DFT results

We ran r2SCAN on AlGa2BP3Sb (P3m1) (+1.5% biaxial strain in the (0001) plane) and found that its (0001) out-of-plane strain is -0.565 %.
We ran PBEsol on Pd2LaBaP2 (P-3m1) and found that its density of states N(E) averaged over approximately E_F ± 0.2 eV is 0.261 states/eV per atom.
When Bi2O2Se (I4/mmm) (+1.5% uniaxial strain along [100], other dimensions held) is calculated with PBEsol+D3(BJ) (remark: doubtful: the gap is so narrow that the bands may be inverted), the hole eff. mass (directional harmonic avg.) is 0.468 m_0. In experiments on unstrained Bi2O2Se (I4/mmm), the hole mass is 0.3 m_e (single crystal, transverse, ARPES).
We ran r2SCAN+D3(BJ) on diarsenic triselenide (C2/m) (-2% uniaxial strain along [010]) and found that its volume is 23.9 Å³ per atom. In experiments on unstrained As2Se3 (C2/m), the volume is 23.13 Å³/atom (diffraction).
We ran HSE06 on PtRhCr4 (F-43m) and found that its density of states N(E) averaged over approximately E_F ± 0.2 eV is 0.558 states/eV per atom.
We ran r2SCAN on Ta2AlYO8 (I-4) and found that its formation energy per atom is -3.30 eV/atom.
When magnesium metasilicate post-perovskite (at 3 GPa) is calculated with HSE06, the onset of the high-absorption region (α ≥ 10/μm) is 8.619 eV, the spectral reflectance at 589 nm is 6.812 %, the n at 589 nm is 1.706, the extinction coefficient κ (λ = 589 nm) is 0.000, the n at 193 nm is 1.834 and the extinction coefficient κ (λ = 193 nm) is 0.000. Measurements on MgSiO3 (enstatite (orthorhombic)) at ambient pressure find a refractive index of 1.65 (at 589 nm, single value).
When AsS2 (C2/m) (on the lattice of SbS2) is calculated with r2SCAN+D3(BJ), the calculated E_gap is 1.21 eV.
We ran HSE06+D3(BJ) on VF3 (C2/m) and found that its magnetic moment is 0.50 μB/atom.
When HfTaCr2C4 (P2/m) is calculated with MACE-MPA-0 (machine-learned potential) (remark: not the ground state), the B_0 is 279 GPa.
When SrBi4O6Br2 (I4/mmm) is calculated with LDA (remark: doubtful: it includes the strain energy of another functional's geometry), the formation energy per atom is -1.69 eV/atom.
When Ga2Mn2Si (P-3m1) (spins alternating (11-20) planes) is calculated with vdW-DF2, the density of states N(E) averaged over approximately E_F ± 0.4 eV is 0.797 states/eV per atom and the largest on-site spin moment is 1.705 μ_B.